Experimentally, AgInSe2 (I-42d) has a volume of 27.00 Å³/atom (diffraction). With DFT-PBE, we obtain for chalcopyrite silver indium selenide a volume of 29.0 Å³/atom.